First-principles data

NbFeAs in F-43m, no. 216
functional: DFT (LDA)
formation enthalpy: -0.68 eV per atom

Sn2GeSSe5 in P3m1, no. 156
functional: DFT-r2SCAN
calculated bandgap: 0.28 eV

Rb3Bi3Te2SSe3 in Cm, no. 8
functional: optB88-vdW
V/N: 34.5 A^3/atom

CaHfNbIr2 in I-4m2, no. 119
functional: DFT-r2SCAN
ρph(300 K) in the ab plane: 25.18 μΩ cm
phonon contribution to the c-axis resistivity at room temperature: 24.27 μΩ cm
λ: 0.241
electron mean free path at room temperature: 8.262 nm

ordered Si0.5Sn0.25Ge0.25 in Cc, no. 9
functional: WC
calculated minimum direct band gap: 0.462 eV

ordered Sc0.2In0.8N in I-4m2, no. 119
functional: r2SCAN+rVV10
V/N: 15.2 A^3/atom

ScTaO4 in Pnc2, no. 30
functional: DFT-PBEsol
min. optical phonon freq. at Γ (imag. as negative): 132.9 1/cm
mean clamped-ion dielectric constant: 5.205
static refractive index n(0) averaged over directions: 2.281

SrCaNBr in P-3m1
functional: DFT (LDA)
elastic-constant Debye temperature TD: 354.0 K

Hf2SnS3Se3 in R3
functional: DFT (LDA)
second-order elastic constant C44: 12.71 GPa
Poisson's ratio (Voigt–Reuss–Hill average): 0.270

Mg3SiO in Pm-3m, no. 221
functional: DFT-PBEsol
min. optical phonon freq. at Γ (imag. as negative): 170.9 1/cm

YZn3Ga4 in P4/mmm, no. 123
functional: r2SCAN-L
calculated bandgap: 0.00 eV

ordered In0.2Al0.8P0.8As0.2 in R3m, no. 160
functional: DFT-PBEsol
transverse sound velocity vt of the polycrystalline aggregate: 3.583 km s⁻¹
elastic-constant Debye temperature TD: 425.1 K

LaAu5 in P6/mmm
functional: DFT-PBEsol
in-plane ρλ product: 25.26 10⁻¹⁶ Ω m²
ρλ along the c-axis: 8.870 10⁻¹⁶ Ω m²
Poisson's ratio (Voigt–Reuss–Hill average): 0.385
vL (polycrystal): 3.402 km s⁻¹
transverse sound velocity vt of the polycrystalline aggregate: 1.472 km s⁻¹
elastic-constant Debye temperature TD: 181.0 K

ordered Hf0.75Ti0.25Ir in Imm2, no. 44, (100) plane strained biaxially by -1%
functional: mBEEF
V/N: 16.0 A^3/atom

CdHg3S3Te in R3m
functional: WC
calculated bandgap: 0.00 eV

TiV3C2 in P3m1, on the lattice of TiTa3C2
functional: DFT-r2SCAN
density of states N(E) averaged over approximately EF ± 0.2 eV: 0.659 states/eV per atom
degree of spin polarisation around EF: -22.92 %
largest on-site spin moment: 0.748 Bohr magnetons
isotropically averaged Drude plasma energy: 2.128 eV
ab-plane unscreened plasma frequency: 2.295 eV
Drude plasma energy ħω_p along the c axis: 1.748 eV

Ba4AsI5 in C2/m, no. 12
functional: DFT-HSE06
min. optical phonon freq. at Γ (imag. as negative): 19.17 1/cm

AuNa2Ag in I-4m2
functional: DFT-r2SCAN
remark: doubtful: the cell and its end members may not have kept one structure
ΔH_mix relative to AuAg3 (I4/mmm) and AuNa3 (I4/mmm): -37.84 meV atom⁻¹

Na3Sc2AlSb3H3 in R3, no. 146
functional: PET-MAD-S 1.6+D3(BJ) (machine-learned potential)
V/N: 21.7 A^3/atom

B2AsSb in R3m, no. 160, (0001) plane strained biaxially by +0.8%
functional: DFT-r2SCAN
strain perpendicular to the (0001) plane: -0.193 %

Li3ReO4 in I-42m, no. 121, pressurized to 5 GPa
functional: evGW0@r2SCAN
calculated minimum direct band gap: 2.723 eV

MnHfO3 in R-3, no. 148
functional: DFT-r2SCAN
remark: doubtful
hole effective mass mh* harmonically averaged over directions: 4.200 m_e

Sn2OBr2 in C2/m, no. 12
functional: r2SCAN+rVV10
formation enthalpy: -1.16 eV per atom

ordered Ca2CdSb0.5As0.5Bi in Cm, no. 8
functional: PET-MAD-S 1.6 (machine-learned potential)
remark: without LO-TO splitting
highest optical phonon frequency at Γ: 237 1/cm

ordered In0.2Ga0.8P in R3m, no. 160
functional: SOGGA
calculated minimum direct band gap: 1.132 eV

antifluorite Li2S
functional: PET-OMAD-S (machine-learned potential)
V/N: 15.0 A^3/atom
experimental value: volume = 15.62 Å³/atom (diffraction)

Mg2GaBiO6 in R3, no. 146
functional: GW (G₀W₀@HSE06)
calculated bandgap: 3.45 eV

CdSnS2 in P4/mmm, no. 123, keeping the CdPbS2 lattice
functional: DFT-r2SCAN
average distance from each atom to its closest neighbor: 2.865 Å
average Sn-site bond length (6 nearest neighbors): 2.866 Å

rock-salt ScN, +3% equibiaxial strain in (110), other strain components zero
functional: DFT-HSE06
calculated minimum direct band gap: 1.917 eV
strain-induced change in total energy: 32.78 meV atom⁻¹
avg. in-plane stress (+ = tension): 14.52 GPa
experimental value: unstrained ScN (rock-salt, Fm-3m): smallest direct gap = 2.1 eV

Nb2MoPd in P4/mmm, no. 123
functional: HISS
second-order elastic constant C13: 158.9 GPa
second-order elastic constant C33: 293.8 GPa
second-order elastic constant C44: 63.59 GPa
Poisson's ratio (Voigt–Reuss–Hill average): 0.368
vL (polycrystal): 5.566 km s⁻¹
transverse sound velocity vt of the polycrystalline aggregate: 2.542 km s⁻¹

Zr3ON in R32, no. 155
functional: DFT-PBEsol
min. optical phonon freq. at Γ (imag. as negative): 139.2 1/cm
ρph(300 K) in the ab plane: 88.56 μΩ cm
phonon contribution to the c-axis resistivity at room temperature: 55.35 μΩ cm
λ: 0.453
electron mean free path at room temperature: 3.507 nm

YTaN2 in P63/mmc, no. 194
functional: DFT-HSE06
formation enthalpy: -1.56 eV per atom